Calculated properties

TaMoS3Te in P3m1, Br substituting for S (site 3 of 3), 1 in 12 | r²SCAN+D3(BJ) | a-axis length 3.338 Å | unit-cell edge length c 12.86 Å | mean distance between the dopant and its 3 nearest neighbours 2.702 Å | change in average atomic volume 1.957 %
chalcopyrite AgGaSe2 | DFT (PBE) | a-axis length 6.048 Å | unit-cell edge length c 11.29 Å | density 5.394 g/cc | average distance from each atom to its closest neighbor 2.517 Å | minimum atomic pair distance r_min 2.468 Å [experiment: a = 5.985, c = 10.9 Å (chalcopyrite, 298 K), density 5.7 g/cm³ (chalcopyrite, 298 K)]
cotunnite-type CaH2 in Pnma | DFT (PBE) | a-axis length 5.902 Å | unit cell dimension b 3.571 Å | unit-cell edge length c 6.766 Å | density 1.961 g/cc | average distance from each atom to its closest neighbor 2.291 Å | minimum atomic pair distance r_min 2.243 Å [experiment: a = 5.945, b = 3.592, c = 6.805 Å (powder X-ray diffraction, on the paper's own axes), density 1.9 g/cm³ (distorted PbCl2 type)]
TiMoC in P3m1 | DFT (PBE) | a-axis length 3.015 Å | unit-cell edge length c 4.822 Å | density 6.818 g/cc | average distance from each atom to its closest neighbor 2.119 Å | minimum atomic pair distance r_min 2.116 Å
Pb2SeTe in P-1 | r2SCAN meta-GGA | a-axis length 4.494 Å | unit cell dimension b 7.765 Å | unit-cell edge length c 7.793 Å | density 8.037 g/cc | average distance from each atom to its closest neighbor 3.143 Å | minimum atomic pair distance r_min 3.112 Å
CdZnS2 in P-4m2 | DFT (PBEsol) | a-axis length 3.934 Å | unit-cell edge length c 5.662 Å
K2PdCl4 in P4/mmm | r2SCAN meta-GGA | a-axis length 7.077 Å | unit-cell edge length c 4.084 Å [experiment: a = 7.05, c = 4.1 Å (K2PtCl4 type)]
Cd2Mn3Te5 in Cm, In substituting for Mn (site 3 of 3), 1 in 9 | DFT (PBEsol) (remark: not the ground state) | a-axis length 7.828 Å | unit cell dimension b 4.518 Å | unit-cell edge length c 18.38 Å | mean distance between the dopant and its 4 nearest neighbours 2.887 Å | change in average atomic volume 0.793 %